First-principles data

Au2SbAsS4 (P1) by DFT (PBEsol) => transverse speed of sound in a polycrystal 1.323 km/s, elastic Debye temperature 151.7 K
rock-salt NbC (No. 225), shear strain of +1.8% between the [110] and [001] directions by DFT (PBEsol) => density of states within about 0.2 eV of the Fermi level 0.360 states/eV per atom, mean Fermi velocity 8.124 10⁵ m/s, energy relative to the unstrained cell 1.824 meV/atom, shear stress 3.096 GPa
Ge3Sn11 (No. 160) by DFT (r2SCAN) => volume 32.6 Å³/atom
Mg4ZnSe5 (R-3m) by DFT (LDA) (remark: doubtful: it includes the strain energy of another functional's geometry) => formation energy -1.10 eV/atom
NaHClF (Pmn21) by SevenNet-l3i5 (machine-learned potential) => energy of mixing from NaHF2 and NaHCl2 in the Pnnm structure 27.99 meV/atom
WCo (No. 51) by HSEsol+SOC => calculated band gap 0.00 eV
powellite (CaMoO4), +2% (001) biaxial strain by MACE-MPA-0 (machine-learned potential) => volume 14.1 Å³/atom; vs experiment: unstrained CaMoO4 (I41/a): volume 12.98 Å³/atom (diffraction)
Cu4Zn2SiGeSe5S3 (No. 1) by AM05 => calculated band gap 0.49 eV
CaCuAl (No. 187) by LDA (VWN) => calculated band gap 0.00 eV
Ti2S (No. 194), lattice parameters set to Hf2S values by hybrid DFT (HSE06) => density of states within about 0.2 eV of the Fermi level 0.590 states/eV per atom
MgTlInSnS4 (No. 23) by hybrid DFT (HSE06) => formation energy -0.67 eV/atom
ZrNi3Si2 (No. 191) by DFT (r2SCAN) (remark: doubtful) => lowest optical phonon at the zone centre (negative if imaginary) 105.8 cm⁻¹
InAl3N2As2 (No. 156) by AM05 => density of states within about 0.2 eV of the Fermi level 0.082 states/eV per atom
Au2Ga2SeTe3 (No. 5) by hybrid DFT (HSE06) => volume 28.6 Å³/atom
TiTa2Al4 (No. 139) by rev-vdW-DF2 => formation energy -0.22 eV/atom
BeCd2O3 (No. 44) by vdW-DF3-opt2 => volume 12.5 Å³/atom